formula; symmetry; system; functional; calculated band gap Eg [eV]; experimental value
monoclinic ordered In0.75Al0.25P; Pm; on the lattice of In3AlAs4; r2SCAN; 0.97; In0.75Al0.25P (alloy, P63mc): band gap 2.05 eV (nanostructure, 300 K, cathodoluminescence)
Cu2WS4; P-42m; +1.5% biaxial strain in the (001) plane; PBE+D3(BJ); 1.24; unstrained Cu2WS4 (I-42m): band gap 2.1 eV (powder, diffuse reflectance)
rhombohedral CoFe2Pt; R3m; -; WC; 0.00; -
monoclinic CdGe2O7Sn; C2; -2% uniaxial strain along [100]; PBEsol; 1.83; -
trigonal HfN6Ti2W3; P3m1; +2% biaxial strain in the (0001) plane; PBEsol; 0.00; -
tetragonal PSn2; I41/amd; +2.25% biaxial strain in the (001) plane; r2SCAN; 0.00; -
tetragonal BaO6PbZr2; P4/mmm; -0.8% uniaxial strain along [001]; HSE06@PBE; 4.80; -
ζ′-Ag2Ga; -; -; SCAN; 0.00; -
antifluorite rubidium sulphide; -; -3% biaxial strain in the (001) plane, other dimensions held; HSE06@PBE; 3.01; -
MnBi2P2I2; R-3m; -1.5% biaxial strain in the (0001) plane; rev-vdW-DF2; 0.00; -
tetragonal PtSi; I-4m2; on the lattice of SiSn; PBE; 0.00; unstrained PtSi (B31, Pnma): band gap 0 eV (a metal, no gap)
monoclinic Al6AsN5; Cm; -; HSE06; 0.69; -
rhombohedral As5Br4ClSr10; R-3m; -; TPSS; 1.38; -
tetragonal BaTiO3; P4mm; -; HSE06; 3.33; band gap 3.2 eV
hexagonal Ni2Si (dinickel silicide); P-62m; on the lattice of Pt2Si; PBEsol; 0.00; unstrained Ni2Si (Pnma): band gap 0 eV (metallic, no gap)
sapphire (aluminium oxide); -; -3.6% biaxial strain in the (0001) plane; GW (G₀W₀@PBE); 9.27; unstrained Al2O3 (α, R-3c): band gap 8.7 eV (single crystal)